- HfNiSb [P63/mmc], no spin: r²SCAN energy of formation -0.6 eV/atom
- TiB2 [C2/m, No. 12]: r²SCAN energy of formation -0.8 eV/atom; vs lab value: TiB2 (P6/mmm): formation enthalpy -298.9 kJ/mol (SHS calorimetry)
- Al3Be2Mg2Li3S10 [P21, No. 4]: r²SCAN energy of formation -1.4 eV/atom
- GeTeSe [P-4, No. 81]: r2SCAN+rVV10 energy of formation -0.2 eV/atom
- MnKS2 [C2/c, No. 15]: r²SCAN energy of formation -1.1 eV/atom
- Tc3Si [P42/n]: GGA-PBEsol energy of formation -0.3 eV/atom
- CoNbSi [Pnma, No. 62]: r²SCAN energy of formation -0.7 eV/atom
- Na3KB32P36 [P-4m2, No. 115]: r²SCAN energy of formation -0.5 eV/atom
- LiCl·H2O [Pmma, No. 51]: r2SCAN+rVV10 energy of formation -1.5 eV/atom; vs lab value: LiCl(H2O)1 (phase not stated): formation enthalpy -170.31 kcal/mol (298 K)
- Pb8LiK7O12 [R3, No. 146]: r²SCAN energy of formation -1.4 eV/atom
- In4Cd4Pd4IrLi3 [Fm-3m, No. 225]: rev-vdW-DF2 energy of formation -0.4 eV/atom
- pyrochlore Hf2Y2O7 [Fd-3m, No. 227]: HSE energy of formation -3.7 eV/atom
- SrSO4 [P21/c, No. 14]: HSEsol energy of formation -2.4 eV/atom; vs lab value: SrSO4 (Pnma): formation enthalpy -1450 kJ/mol (at 298 K)
- Cu3AgO4 [P2/m, No. 10]: HSE energy of formation -0.5 eV/atom
- MgSr2N2 [I4/m, No. 87]: r2SCAN+rVV10 energy of formation -0.7 eV/atom
- Al17AgCa7Se32 [P1, No. 1]: r²SCAN energy of formation -1.3 eV/atom
- LiSr4BiTe3 [Pbcm]: r2SCAN+rVV10 energy of formation -1.7 eV/atom
- Fe10CoZn [P4/mmm]: r²SCAN energy of formation 0.0 eV/atom
- SrIr4Al2Si2 [P4/nmm]: r²SCAN energy of formation -1.0 eV/atom
- Nb2AgSe4 [R-3m, No. 166]: r2SCAN+rVV10 energy of formation -0.8 eV/atom
- Ga4ZnBe3As4Te4 [P2221, No. 17]: r2SCAN+rVV10 energy of formation -0.4 eV/atom
- Pb3LiSiSe4Br3 [P3m1, No. 156]: HSE energy of formation -0.8 eV/atom
- Ag4AuGa3S8O32 [P-1, No. 2]: r²SCAN energy of formation -1.3 eV/atom
- Al3CoO6 [R3, No. 146]: r²SCAN energy of formation -2.8 eV/atom